Calculated properties

antifluorite Mg2Sn (space group Fm-3m) | PBE0 | calculated bandgap energy 0.77 eV; vs observed: band gap 0.36 eV
orthorhombic Li₂SiO₃ (space group Cmc2₁), geometry optimized with r2SCAN | HSE06 with spin-orbit coupling | calculated bandgap energy 7.17 eV
Tl6SeI4 (space group P4/mnc), on the r2SCAN+rVV10 structure | LAK | calculated bandgap energy 1.90 eV; vs observed: optical gap 1.86 eV (at an unstated temperature)
hexagonal Na₂O₂ (space group P6̄2m) | AM05 | calculated bandgap energy 1.93 eV